Hf6PtAl2 in P-62m, no. 189 (at a pressure of 6 GPa) was studied in OFR2, where its volume per atom equals 18.9 Å^3/atom.
Sn7Ge6PbSi2 in Pm, no. 6 was studied in HSE06, where its volume per atom equals 28.6 Å^3/atom.
Within PBEsol, Na3SbSe4 in I-42m is found to have a volume per atom of 32.5 Å^3/atom. In experiments on Na3SbSe4 (I-43m), the volume is 26.38 Å³/atom (diffraction).
Sr2AsCl in R-3m was studied in optB88-vdW, where its volume per atom equals 30.9 Å^3/atom.
Within SCAN, Zn2SSe in P-4m2, no. 115 (at a pressure of 3 GPa) is found to have a volume per atom of 20.1 Å^3/atom.
Within AM05, WSi5C6 in P3m1, no. 156 is found to have a volume per atom of 10.7 Å^3/atom.
Within r²SCAN+rVV10, CoNiAgIr in Pmm2 is found to have a volume per atom of 13.4 Å^3/atom.
Within PET-MAD-S 1.6+D3(BJ) (machine-learned potential), aluminum orthoarsenate (AlAsO4) in Cmmm, no. 65 is found to have a volume per atom of 8.9 Å^3/atom. Measurements on AlAsO4 (P3121) find a volume of 13.61 Å³/atom (173 K, diffraction).
Within HISS, BaCaBeSb2 in Cmc21, no. 36 (ε_biax = +1.6% in the (100) plane) is found to have a volume per atom of 30.6 Å^3/atom.
Within GAM, Cu2ZnGeSe2STe in P1, no. 1 is found to have a volume per atom of 24.3 Å^3/atom.
Within HSE06, In3AlAs4 in P3m1, no. 156 (ε_biax = -0.75% in the (0001) plane) is found to have a volume per atom of 26.7 Å^3/atom.
ScPtCu in I4mm, no. 107 was studied in PBEsol, where its volume per atom equals 15.6 Å^3/atom.
MgSn4Se5 in R-3m, no. 166 (ε_biax = -0.5% in the (0001) plane) was studied in PBEsol, where its volume per atom equals 25.2 Å^3/atom.
CaBiTe3 in C2/m, no. 12 was studied in LDA, where its volume per atom equals 38.7 Å^3/atom.
Within HSE06, TaNbPd2 in P4/mmm is found to have a volume per atom of 16.0 Å^3/atom.
Within PET-OMAD-S (machine-learned potential), MoCo2Al3 in P4/mmm, no. 123 is found to have a volume per atom of 12.4 Å^3/atom.
HfZr3Nb2N6 in P-6m2, no. 187 was studied in r²SCAN+SOC, where its volume per atom equals 11.5 Å^3/atom.
In2AlGaN3As in Cm, no. 8 was studied in PET-MAD-S 1.6 (machine-learned potential), where its volume per atom equals 15.6 Å^3/atom.
sulfurous anhydride (SO2) in P21, no. 4 (at a pressure of 6 GPa) was studied in r²SCAN+D3(BJ), where its volume per atom equals 13.5 Å^3/atom. When SO2 (Aea2) at ambient pressure is measured, the volume is 18.45 Å³/atom (143 K, diffraction).
MgScHf in P3m1 was studied in PET-MAD-S 1.6 (machine-learned potential), where its volume per atom equals 23.4 Å^3/atom.
SnSi5N8 in Pm was studied in HSEsol+SOC, where its volume per atom equals 11.1 Å^3/atom.
Within LDA, AuAg2Sn in P4/mmm is found to have a volume per atom of 17.7 Å^3/atom.
In5As2Sb3 in Imm2, no. 44 (ε_biax = -1.5% in the (001) plane) was studied in PBEsol, where its volume per atom equals 31.5 Å^3/atom.
Within r²SCAN+rVV10, Ta2Ge in I4/mcm, no. 140 is found to have a volume per atom of 16.7 Å^3/atom.